Compound & Symmetry & System & Theory & Volume [Å³/atom] & experiment \\
\hline
WS$_2$ & #194 & -2.4% (0001) biaxial strain & r²SCAN+D3(BJ)-ATM & 17.5 & unstrained WS2 (P63/mmc): volume = 17.68 Å³/atom (diffraction) \\
cubic Na$_3$Bi & - & - & PBEsol & 27.4 & - \\
SrCuOF & #129 & - & revPBE & 14.4 & - \\
TlInSSe & R3m & - & SevenNet-l3i5 (machine-learned potential) & 26.3 & - \\
ZnF2 & Fm-3m & - & PBE+D3 & 10.8 & ZnF2 (P42/mnm): volume = 11.56 Å³/atom (293 K, diffraction) \\
WZ InP & - & pressure: 3 GPa & MACE-MPA-0 (machine-learned potential) & 25.6 & InP (F-43m) at ambient pressure: volume = 25.27 Å³/atom (diffraction) \\
beta-GaS & #194 & - & r²SCAN+D3(BJ) & 21.5 & volume = 21.57 Å³/atom (diffraction) \\
γ-Li$_3$VO$_4$ & - & - & PET-OMAD-S+D3(BJ) (machine-learned potential) & 10.3 & Li3VO4 (Pmn21): volume = 10.65 Å³/atom (diffraction) \\